Simulation summary

Crystal; Space group; Theory; Remark; Result; measured
MnCN2 (manganese carbodiimide); R-3m, no. 166; DFT (r2SCAN); -; "maximum local magnetic moment 4.19 μ_B; μ0M 0.00 T; energy change from FM to the most stable non-FM ordering -65 meV per magnetic atom"; -
tetragonal diiron boride; I4/mcm, no. 140; DFT (r2SCAN); -; "maximum local magnetic moment 2.46 μ_B; μ0M 1.97 T; absolute value of the spin polarization at EF 58 %; energy change from FM to the most stable non-FM ordering 164 meV per magnetic atom"; ordered moment = 1.9 μB (tetragonal CuAl2-type, for Fe), saturation magnetisation = 1.596 T (tetragonal, 293 K)
Co2TiGe; F-43m; DFT (r2SCAN); -; "maximum local magnetic moment 1.70 μ_B; μ0M 0.00 T; absolute value of the spin polarization at EF 0.00 %; energy change from FM to the most stable non-FM ordering -25 meV per magnetic atom"; Co2TiGe (Fm-3m): net moment = 0.497 μB/atom (roughly, at 2 K, by SQUID magnetometry, on a polycrystal)
CaCo2O4; I41/a; r²SCAN+U+rVV10; -; "maximum local magnetic moment 1.78 μ_B; μ0M 0.00 T; energy change from FM to the most stable non-FM ordering -31 meV per magnetic atom"; -
pyrochlore F6Hg2Ni2O; -; DFT (r2SCAN); -; "maximum local magnetic moment 1.71 μ_B; μ0M 0.00 T; energy change from FM to the most stable non-FM ordering -24 meV per magnetic atom"; -
GdZn2; Fd-3m; DFT (r2SCAN); -; "maximum local magnetic moment 7.27 μ_B; μ0M 0.00 T; absolute value of the spin polarization at EF 0.00 %; energy change from FM to the most stable non-FM ordering -21 meV per magnetic atom"; -
Sc-Co-Al compound Sc4CoAl; F-43m, no. 216; DFT (r2SCAN); the magnetic order is undecided; "maximum local magnetic moment 0.38 μ_B; μ0M 0.03 T; absolute value of the spin polarization at EF 20 %; energy change from FM to the most stable non-FM ordering -1 meV per magnetic atom"; -
MnCuAl2; I4/mmm; DFT (r2SCAN); -; "maximum local magnetic moment 3.08 μ_B; μ0M 0.00 T; absolute value of the spin polarization at EF 0.00 %; energy change from FM to the most stable non-FM ordering -165 meV per magnetic atom"; -
Ba(O2)2 (barium superoxide); P-1, no. 2; PBE0; the magnetic order is undecided; "maximum local magnetic moment 0.32 μ_B; μ0M 0.26 T; energy change from FM to the most stable non-FM ordering 1 meV per magnetic atom"; -
Cu2FO4P; C2/c, no. 15; r²SCAN+U; -; "maximum local magnetic moment 0.77 μ_B; μ0M 0.00 T; energy change from FM to the most stable non-FM ordering -10 meV per magnetic atom"; -
Sr-Ca-Mg compound SrCa2Mg; Cmcm, no. 63; DFT (r2SCAN); -; "maximum local magnetic moment 0.12 μ_B; μ0M 0.01 T; absolute value of the spin polarization at EF 10 %"; -
holmium silver oxide Ho2AgO4; Cmce, no. 64; DFT (r2SCAN); 4f moments left out; "maximum local magnetic moment 0.20 μ_B; μ0M 0.00 T; energy change from FM to the most stable non-FM ordering -12 meV per magnetic atom"; -